Benchmark for D022 VNi3 (I4/mmm)

Volume. Calculations give 10.43 Å³/atom with LDA, 11.23 Å³/atom with PBE, 11.05 Å³/atom with r²SCAN-L, 10.76 Å³/atom with r²SCAN+rVV10, 10.81 Å³/atom with SG4, 10.85 Å³/atom with r2SCAN, 10.97 Å³/atom with optB86b-vdW, 10.8 Å³/atom with N12, 10.76 Å³/atom with HSE06, 10.76 Å³/atom with PBEsol, 10.77 Å³/atom with r²SCAN+D4, 11.19 Å³/atom with B3LYP, 10.78 Å³/atom with OFR2 and 10.87 Å³/atom with TM. Experiment gives 11.14 Å³/atom (diffraction).

Lattice constant a. Calculations give 3.49 Å with r2SCAN, 3.493 Å with r²SCAN0, 3.444 Å with LDA, 3.541 Å with LAK, 3.479 Å with r²SCAN+rVV10, 3.475 Å with PBE0, 3.477 Å with HSE06, 3.45 Å with HSEsol, 3.48 Å with PBEsol, 3.471 Å with r²SCAN+D3, 3.484 Å with OFR2, 3.529 Å with PBE, 3.503 Å with vdW-DF3-opt2 and 3.516 Å with r²SCAN-L. Experiment gives 3.543 Å, 3.54 Å (diffraction), 3.542 Å (D022) and 3.522 Å (diffraction).

Lattice constant c. Calculations give 7.156 Å with vdW-DF3-opt2, 7.11 Å with PBEsol, 7.081 Å with HSEsol, 7.222 Å with B3LYP, 7.272 Å with RPBE, 7.115 Å with PBE0, 7.177 Å with r²SCAN-L, 7.125 Å with vdW-DF-cx, 7.036 Å with LDA, 7.093 Å with r²SCAN+D3, 7.167 Å with rev-vdW-DF2, 7.214 Å with PBE, 7.117 Å with HSE06 and 7.131 Å with r2SCAN. Measurements give 7.184 Å (diffraction), 7.173 Å (D022), 7.22 Å (diffraction) and 7.221 Å.